Calculated properties

When potassium indium bismuth bromide (K₂InBiBr₆) (space group R3, rhombohedral) is calculated with HSE06 hybrid DFT, the computed smallest direct gap is 1.980 eV.
When Ge₅Se₃Te₂ (space group C2/m, monoclinic) (under an applied pressure of 1.5 GPa) is calculated with B1WC, the computed smallest direct gap is 0.533 eV.
When BaSrYVO6 (space group I-4) (on the lattice of BaSrYTaO6) is calculated with DD-PBE0, the computed smallest direct gap is 2.858 eV.
When gallium telluride (Ga₂Te₃) (space group I4₁md, tetragonal) is calculated with vdW-DF2, the computed smallest direct gap is 0.886 eV.
When SiGeC₂ (space group P3m1, trigonal) (under an applied pressure of 4 GPa) is calculated with AM05, the computed smallest direct gap is 3.163 eV.
When Li₂BaGeSTeSe₂ (space group Cm, monoclinic) is calculated with DFT-LDA, the computed smallest direct gap is 0.803 eV.
We ran HSEsol on strontium scandium hafnium oxide (SrSc₂HfO₆) (space group P4/mmm, tetragonal) and found that its computed smallest direct gap is 2.987 eV.
When indium gallium aluminum oxide (In₂GaAlO₆) (space group Cm, monoclinic) (biaxially strained by +1% in the (010) plane, cell otherwise fixed) is calculated with PBE0@PBE, the computed smallest direct gap is 4.127 eV.
We ran DD-r²SCANH on YGaI₂Cl₂ (space group P-1, triclinic) (biaxially strained by +2% in the (001) plane, cell otherwise fixed) and found that its computed smallest direct gap is 3.626 eV.
We ran GGA-PBEsol on hexagonal Y₂O₃ (space group P-3m1, trigonal) (uniaxial strain ∥ [1-100]: -3.6%) and found that its computed smallest direct gap is 4.463 eV. In experiments on unstrained Y2O3 (bixbyite, Ia-3), the band gap is 5.5 eV.
When Pb₄As₂O (space group I4mm, tetragonal) (at the lattice parameters of Ba₄As₂O) is calculated with GW (G0W0 from r²SCAN), the computed smallest direct gap is 0.469 eV.
We ran DFT-LDA on KHSO3 (space group P-1) and found that its computed smallest direct gap is 4.849 eV.